DFT results

| Formula | Space group | System | observed | Method | Largest spin moment on one atom [μB] |
|---|---|---|---|---|---|
| MnV2SnO6 | P21/m | - | - | PBE+U | 4.610 |
| A-site-ordered spinel CuGaCr4S8 | - | - | ordered moment 2.47 μB (for Cr, 2 K, powder neutron diffraction) | vdW-DF-cx | 2.997 |
| cubic Pb2FeAsO6 | #225 | at 5 gigapascals | - | DFT (PBE) | 4.069 |
| rhombohedral NiPSe3 (nickel phosphorus triselenide) | #146 | -1.5% (0001) biaxial strain | - | DFT (LDA) | 0.900 |